1T-titanium(IV) selenide, +3% shear deformation between [11̄00] and [0001] | rVV10 | calculated electronic band gap: 0.0 eV; vs measured: unstrained TiSe2 (1T, normal state (1x1x1), P-3m1): band gap 0.08 eV (300 K, ARPES)
In₂AlSb₃ in Cm, monoclinic | MACE-MPA-0 (machine-learned potential) | ω_max(Γ) of the simulation cell: 285.6 cm⁻¹
CdZn₅O₆ in P31m, trigonal, using the MgZn₅O₆ cell parameters | DD-RSH-CAM | calculated smallest valence-to-conduction band gap at the same k-point: 3.522 eV
AlGa₃AsSb₃ in Pmm2, orthorhombic | DFT-HSE06 | volume: 27 A^3/atom